Within WC, L12 Pd₃Au is found to have an energy of mixing from Pd and Au in the Fm-3m structure of -43.01 meV/atom.
When GeSe (orthorhombic layered, Pnma) is measured, the ionisation energy is 5.48 eV (XPS). An atomically thin sheet of orthorhombic germanium monoselenide (3 monolayers) was studied in r2SCAN+rVV10, where its ionization energy equals 4.7 eV.
A (001)-oriented surface of tetragonal gamma-lithium aluminum oxide (14.1 Å thick film) was studied in DFT (LDA), where its electron affinity equals 2.8 eV.
Within HSE06@PBE, an atomically thin sheet of ordered Sn₀.₅Ge₀.₅Se (#11) (4 monolayers) is found to have a calculated band gap of 1.0 eV.
RbRu₂Ge₂ (rubidium ruthenium germanide) (#70) was studied in optB88-vdW (remark: doubtful), where its density of states within about 0.2 eV of the Fermi level equals 0.499 states/eV per atom.
Within DFT-PBEsol, a (010)-oriented surface of CdHg₂Zn₂Te₅ (cadmium mercury zinc telluride) (#44) (6.7 Å thick film) is found to have an ionization energy of 5.0 eV.
An atomically thin sheet of Bi1 Sb1 Se2 Te1 (#166) (2 monolayers) was studied in PBE+D3(BJ), where its ionization energy equals 5.4 eV.
In experiments on the (111) surface of Rh (Fm-3m), the work function is 5.46 eV (single crystal, (111) face, recommended value from a review of measurements). Within vdW-DF-C09, a (111)-oriented surface of face-centered cubic rhodium metal (10.9 Å thick film) is found to have a work function of 5.2 eV.
C1 Ge1 Si2 (#156) was studied in SCAN, where its density of states within about 0.4 eV of the Fermi level equals 0.125 states/eV per atom.
Within BLYP, neutral silicon on the cobalt site (Si_Co) in fluorite-type cobalt disilicide (24-site supercell, μ_Si at the Si-rich limit) (remark: doubtful: it includes the strain energy of another functional's geometry) is found to have a formation energy of 2.7 eV.
cubic STO was studied in DFT-PBE (remark: doubtful), where its hole mass (harmonic mean over directions) equals 1.179 m_e.
Within PBE0@PBE, Ba₃HfZr₂O₉ (barium hafnium zirconium oxide) (#10) is found to have a calculated widest gap near the Fermi level of 5.848 eV and a calculated gap between filled and empty levels of 5.848 eV.
A neutral antimony monovacancy (V_Sb) (next to 1 Al, 1 Ga and 2 In) in InGaAlSb₃ (indium gallium aluminum antimonide) (#8) (36 atoms per supercell) was studied in DFT-PBEsol (remark: doubtful), where its net spin moment of the cell equals 0.228 μB and its largest spin moment on one atom equals 0.018 μB.
intermetallic Pd₅Ni (#164) was studied in WC, where its density of states within about 0.2 eV of the Fermi level equals 1.736 states/eV per atom, its spin polarisation near the Fermi level equals -44.77 % and its largest spin moment on one atom equals 0.949 μB.
Within DFT-PBEsol, intermetallic AlCu (#123) is found to have a density of states within about 0.2 eV of the Fermi level of 0.329 states/eV per atom and a mean Fermi velocity of 9.475 10⁵ m/s.
In experiments on the (111) surface of Ag (Fm-3m), the work function is 4.56 eV ((111) face). Within PBE+D3(BJ), a (111)-oriented surface of elemental silver (#225) (12.0 Å thick film) is found to have a work function of 4.4 eV.
A sheet of Ge2SSe was studied in DFT (LDA), where its electron affinity equals 3.5 eV.
A (111)-cut slab of tantalum metal (with a thickness of about 10 Å) was studied in DFT-r2SCAN, where its work function equals 3.8 eV.
A (112̄0)-oriented surface of delta-tungsten mononitride (#187) (8.5 Å thick film) was studied in DFT-PBEsol, where its mean distance to the nearest neighbour equals 2.122 Å, its distance between the film's outermost nuclei equals 6.989 Å and its shortest distance between two atoms equals 2.084 Å.
A (110)-oriented surface of CsCl-type TiRu (6.5 Å thick film) was studied in DFT-r2SCAN, where its work function equals 4.6 eV.
Within rev-vdW-DF2, a neutral Ti-on-Zr antisite in ZrTiNO (R3m) (28-atom cell) is found to have a density of states within about 0.4 eV of the Fermi level of 0.425 states/eV per atom.
Within MACE-MPA-0 (machine-learned potential), a neutral Sc vacancy (site 4 of 5) in Sc5InAlN7 (Cm) (28-atom cell, from the pure elements) is found to have a formation energy of 7.4 eV.
Within vdW-DF2, intermetallic MnFe₂Ni₂ (#107) (remark: doubtful: it includes the strain energy of another functional's geometry) is found to have a formation energy of 0.1 eV per atom.
Substitutional indium on the silicon site (In_Si) (next to 4 Ni) in CoNi₂Si₆ (cobalt nickel silicide) (#164) (doped with 16.7% indium) was studied in LDA (VWN), where its density of states within about 0.4 eV of the Fermi level equals 0.294 states/eV per atom.